We ran DFT-r2SCAN on triclinic Na$_{2}$AsPS$_{4}$ (P1, No. 1) (+2% strain applied along the [001] axis) and found that its static dielectric constant is 7.4.
When orthorhombic Mg$_{2}$Ir$_{3}$Zn$_{3}$ (Amm2, No. 38) is calculated with DFT-r2SCAN, the formation energy per atom is -0.30 eV atom⁻¹.
We ran r²SCAN+D4 on rhombohedral ordered Mg$_{0.25}$Hg$_{0.75}$Te (R3m, No. 160) (remark: doubtful: the gap is so narrow that the bands may be crossed or inverted) and found that its computed band-gap energy is 0.06 eV.
When Hf2ZrWN4 (Pmm2) is calculated with DFT (LDA), the computed band-gap energy is 0.00 eV.
When L12 FePt$_{3}$ (Pm-3m, No. 221) is calculated with PET-OMat-S (machine-learned potential) (remark: not the ground state), the volume per atom is 14.9 Å³ per atom. As measured, it has a volume of 14.42 Å³/atom (diffraction).
We ran HSE06+D3 on tetragonal RuO$_{4}$ (I-42m, No. 121) (under an applied pressure of 6 GPa) and found that its volume change is -23.77 %.
We ran DD-RSH-CAM on orthorhombic SiS$_{2}$ (Ibam, No. 72) (-1.5% strain applied along the [100] axis) and found that its computed smallest valence-to-conduction band gap at the same k-point is 5.557 eV.
We ran DFT-HSE06 on monoclinic HfNb$_{2}$TiN$_{2}$ (Pm, No. 6) and found that its volume per atom is 13.4 Å³ per atom.
We ran DFT-PBEsol on trigonal ScInGaN$_{3}$ (P3m1, No. 156) (+0.75% strain applied along the [0001] axis) and found that its energy relative to the unstrained structure is 0.671 meV per atom and its stress along the uniaxial loading direction (positive for tension) is 2.687 GPa.
When MgCdSn2P4 (I-4) is calculated with DFT-HSE06, the density ρ is 4.102 g/cm3, the average nearest-neighbor distance is 2.527 Å, the a-axis lattice constant is 5.915 Å, the c is 11.52 Å, the Cd–neighbour distance averaged over the 4 closest atoms is 2.583 Å and the Mg–neighbour distance averaged over the 4 closest atoms is 2.544 Å.
We ran DFT-PBEsol on tetragonal Na$_{2}$MgSbH (P4/mmm, No. 123) and found that its formation energy per atom is -0.31 eV atom⁻¹.
When hexagonal Ti$_{4}$C$_{2}$SbP (P-6m2, No. 187) is calculated with AM05 (remark: doubtful: it includes the strain energy of another functional's geometry), the formation energy per atom is -0.93 eV atom⁻¹.
We ran DFT-r2SCAN on orthorhombic CaMgS$_{2}$ (Cmcm, No. 63) and found that its electron effective mass is 0.57 m_0.
We ran DFT (LDA) on monoclinic GaAlTe$_{2}$Se (Cm, No. 8) and found that its density of states within about 0.4 eV of the Fermi energy is 0.118 states/eV per atom.
When MoSe3 (P6322) is calculated with DFT-r2SCAN (remark: doubtful: the cell's symmetry or starting geometry may have kept it from a lower structure), the volume per atom is 23.3 Å³ per atom.
When BaMg2Bi2 (I4/mmm) is calculated with DFT-PBEsol, the volume per atom is 31.5 Å³ per atom. As measured, BaMg2Bi2 (P-3m1) has a volume of 33.63 Å³/atom (diffraction).